Simulation summary

## HoMnO3 (holmium manganese oxide) in P63cm, hexagonal
PBE+U results
average volume per atom: 12.8 Å³ per atom
observed: volume = 12.43 Å³/atom (diffraction)

## FePI in Pmn21, orthorhombic
MACE-MPA-0 (machine-learned potential) results
remark: doubtful: it relaxed to a cell whose proportions differ from the given one's by over 8%
incompressibility: 46 GPa

## SrSnTi2O6 (strontium tin titanium oxide) in P4mm, tetragonal
GGA-PBEsol results
lowest zone-center optical phonon frequency (negative if imaginary): -100.9 1/cm
average high-frequency dielectric constant: 6.831
direction-averaged n(0): 2.614
birefringence Δn (ne − no): -0.188

## Ni8SiGe3 in P-6m2, hexagonal
SevenNet-0 (machine-learned potential) results
average volume per atom: 11.6 Å³ per atom

## YLuRu6C4 (yttrium lutetium ruthenium carbide) in P6/mmm, hexagonal, +2.25% biaxial strain in (0001), no Poisson relaxation
GGA-PBE results
density of electronic states g(E) within roughly 0.4 eV on either side of the Fermi level: 0.488 states/eV per atom

## Al4Ga4P5As3 in Cm, monoclinic
GFN1-xTB (tight binding) results
Debye temperature from elastic wave velocities: 366.6 K

## Ca2SnVO6 (calcium tin vanadium oxide) in P4/mmm, tetragonal
GGA-PBEsol results
spin polarization ratio near the Fermi energy: 87.13 %

## Ga in Cmce, -1% biaxial strain in the (100) plane
GGA-PBEsol results
remark: doubtful: the k-mesh, or the interpolation on it, may be too coarse
lowest zone-center optical phonon frequency (negative if imaginary): 62.88 1/cm